Computed values

Q: What does HSE06 hybrid DFT give for ordered RuGe$_{0.25}$Si$_{0.75}$ [No. 123]?
A: The computed band gap is 0.00 eV.

Task: estimate the HSE06 hybrid DFT result for a thin film exposing the (100) face of NiAgZn$_4$ (thickness ≈ 13 Å, indexed as {001} in the underlying tetragonal cell, Li substituted for the outermost Zn).
Answer: computed band gap 0.00 eV

Q: What does DFT-LDA give for the (0001) surface of Ag6Al [R-3] (9.3 Å film)?
A: The computed band gap is 0.00 eV.

Task: estimate the DFT (PBEsol) result for the (001) surface of B19 VPt [Pmma] (19.0 Å film).
Answer: computed band gap 0.00 eV

When bulk TaP (I41md) is measured, the band gap is 0 eV (metallic, no gap).
Q: What does HSE06 hybrid DFT give for the TaP(100) surface [No. 109] (film thickness 6.6 Å)?
A: The computed band gap is 0.00 eV.

Q: What does DFT (PBEsol) give for the MgLa$_2$Y(110) surface [No. 99] (film thickness 7.8 Å)?
A: The computed band gap is 0.00 eV.

Task: estimate the HISS result for VPd$_5$ [No. 65].
Answer: computed band gap 0.00 eV

Task: estimate the DFT (PBEsol) result for Ta$_6$Nb$_6$PdPt$_3$ [No. 146].
Answer: computed band gap 0.00 eV

Task: estimate the HISS result for FeCoPt$_6$ [No. 225].
Answer: computed band gap 0.00 eV

Experiment gives bulk NbSi2 (P6222) a band gap of 0 eV (a metal, no gap).
Q: What does DFT (PBEsol) give for the hexagonal NbSi$_2$(0001) surface (film thickness 6.6 Å)?
A: The computed band gap is 0.00 eV.

Task: estimate the HSE06 hybrid DFT result for the Ti$_3$AsSe$_3$(0001) surface [No. 176] (film thickness 8.8 Å).
Answer: computed band gap 0.00 eV

Task: estimate the HSE06 hybrid DFT result for the Cs$_2$NbSeCl$_5$(100) surface [No. 107] (film thickness 10.9 Å).
Answer: computed band gap 2.73 eV

Q: What does HSE06 hybrid DFT give for the LiAuP$_2$(010) surface [No. 12] (film thickness 14.5 Å)?
A: The computed band gap is 0.00 eV.

Q: What does HSE06 hybrid DFT give for the MoAl(110) surface [No. 227] (film thickness 8.7 Å)?
A: The computed band gap is 0.00 eV.

Task: estimate the rev-vdW-DF2 result for the Ba$_2$Ca$_3$Ag$_2$(110) surface [No. 12] (film thickness 4.2 Å).
Answer: computed band gap 0.00 eV

Task: estimate the DFT (PBEsol) result for ScPd3Au3 [R-3].
Answer: computed band gap 0.00 eV

Q: What does DFT (PBEsol) give for the (111) surface of MgPt3 [Pm-3m] (9.0 Å film)?
A: The computed band gap is 0.00 eV.

Task: estimate the HSE06 hybrid DFT result for the Fe$_3$CoNi(110) surface [No. 99] (film thickness 6.9 Å).
Answer: computed band gap 0.00 eV

Task: estimate the HSE06 hybrid DFT result for TiCr$_2$MnO$_8$ [No. 8].
Answer: computed band gap 1.58 eV

Q: What does HSE06 hybrid DFT give for the RhPdBi$_4$(101) surface [No. 123] (film thickness 11.6 Å)?
A: The computed band gap is 0.00 eV.

Q: What does HSE06 hybrid DFT give for Pb$_3$CdTe$_4$ [No. 166]?
A: The computed band gap is 0.78 eV.

Task: estimate the BEEF-vdW result for the Pt$_2$Cu(0001) surface [No. 166] (film thickness 13.2 Å).
Answer: computed band gap 0.00 eV

Q: What does HISS+SOC give for the Bi$_2$OSF$_2$(110) surface [No. 26] (film thickness 10.3 Å)?
A: The computed band gap is 3.16 eV.

Task: estimate the vdW-DF-C09 result for BiSbSi$_2$O$_7$ [No. 5] (remark: doubtful: it relaxed to a cell whose proportions differ from the given one's by over 8%).
Answer: computed band gap 2.03 eV